DFT results

When InSb (F-43m) is measured, the volume is 33.85 Å³/atom (diffraction). PBE+D3(BJ) predicts that wurtzite InSb (P63mc) has a V/N of 34.8 A^3/atom.

In experiments on unstrained TiN (Fm-3m), the volume is 9.49 Å³/atom (diffraction). MEAM (force field) predicts that rock-salt TiN (Fm-3m) (+1.5% uniaxial strain along [111]) has a V/N of 9.6 A^3/atom.

Experimentally, unstrained SiO2 (P3221) has a volume of 12.56 Å³/atom (diffraction). non-SCC DFTB (tight binding) gives SiO2 (silica) (Ima2, No. 46) (uniaxial strain ε = +2% along [100]) a V/N of 16.7 A^3/atom.

revTPSS gives Na2PbSnO4 (P-6m2, No. 187) a V/N of 16.1 A^3/atom.

As measured, Cu (Fm-3m) has a volume of 11.50 Å³/atom (diffraction). r2SCAN meta-GGA gives fcc copper a V/N of 11.5 A^3/atom.

DFT (PBE) gives Si3CO8 (C2/m, No. 12) (at 8 GPa) a V/N of 7.6 A^3/atom.

EAM (force field) predicts that Fe6PtNi (P4/mmm, No. 123) (remark: doubtful: it relaxed to a cell whose proportions differ from the given one's by over 8%) has a V/N of 11.5 A^3/atom.

Stillinger-Weber (force field) predicts that Hg4Zn4S3Te5 (P3m1) (+1.2% uniaxial strain along [1-100]) has a V/N of 27.2 A^3/atom.

When unstrained MgSiO3 (Pbca) is measured, the volume is 10.42 Å³/atom (diffraction). rigid-ion Morse (force field) gives MgSiO3 (magnesium metasilicate) (R32, No. 155) (uniaxial strain ε = +1.2% along [1-100]) a V/N of 9.1 A^3/atom.

PET-OMat-S (machine-learned potential) gives CoCrGe2 (P2_1, No. 4) (uniaxial strain ε = -2% along [001]) a V/N of 13.1 A^3/atom.

DFT (PBE) predicts that Nb8AsP7 (C2, No. 5) has a V/N of 16.2 A^3/atom.

In experiments on Cu3NbS4 (P-43m), the volume is 20.80 Å³/atom (294 K, diffraction). MACE-MPA-0+D3(BJ) (machine-learned potential) gives sulvanite Cu3NbS4 (P-43m) a V/N of 19.9 A^3/atom.

r2SCAN meta-GGA predicts that ZrTaPtZn (P4mm, No. 99) has a V/N of 17.4 A^3/atom.

DFT (PBE) predicts that TaCu (P-6m2, No. 187) has a V/N of 15.5 A^3/atom.

DFT (PBE) predicts that ZrWN2 (P-6m2, No. 187) has a V/N of 13.0 A^3/atom.

MEAM (force field) gives Mn3Fe4Co (C2/m, No. 12) (uniaxial strain ε = +1% along [100]) a V/N of 11.8 A^3/atom.

GFN1-xTB (tight binding) gives GeSi5C6 (P3m1, No. 156) a V/N of 11.4 A^3/atom.

DFT (PBE) predicts that Li4Au2GaPb (R3m, No. 160) (-2% equibiaxial strain in (10-10)) has a V/N of 16.7 A^3/atom.

rev-vdW-DF2 gives Pb2SeTe (P-4m2, No. 115) a V/N of 45.5 A^3/atom.

DFT-LDA gives Cs2TeI6 (cesium tellurium iodide) (Fm-3m, No. 225) (uniaxial strain ε = +2% along [111]) a V/N of 41.0 A^3/atom.

DFT (PBEsol) gives B4SbAs2P (P-42m, No. 111) a V/N of 14.1 A^3/atom.

DFT (PBE) predicts that GeSi2 (Cm, No. 8) (at 4 GPa) has a V/N of 20.6 A^3/atom.

Measurements on ZnSiO3 (C2/c) find a volume of 11.05 Å³/atom (diffraction). SevenNet-l3i5+D3(BJ) (machine-learned potential) gives ZnSiO3 (R3m) a V/N of 10.9 A^3/atom.

r2SCAN meta-GGA predicts that Hf3ZrO8 (P-42m, No. 111) has a V/N of 11.0 A^3/atom.

DFT (PBE) gives Cr5Tl2Sn (F222) a V/N of 18.5 A^3/atom.

rigid-ion Morse (force field) gives Mg4Zn3O7 (R-3m, No. 166) (uniaxial strain ε = +2.25% along [0001]) a V/N of 9.4 A^3/atom.

DFT (PBEsol) predicts that Rb2PbSnF6 (P4/mmm, No. 123) has a V/N of 21.1 A^3/atom.

rigid-ion Morse (force field) predicts that Ba2ZrTiO6 (P4/mmm) (+1% uniaxial strain along [110]) has a V/N of 13.8 A^3/atom.

vdW-DF-C09 gives Mg2SO (P4/mmm, No. 123) a V/N of 14.0 A^3/atom.

optB88-vdW gives In4As3Sb (P3m1) a V/N of 31.7 A^3/atom.

DFT (PBE) predicts that MnFe2Pd3 (P4/mmm, No. 123) has a V/N of 14.2 A^3/atom.

As measured, AgCrS2 (R3m) has a volume of 17.93 Å³/atom (4 K, diffraction). DFT (PBEsol) gives AgCrS2 (silver chromium disulfide) (R3m, No. 160) a V/N of 17.4 A^3/atom.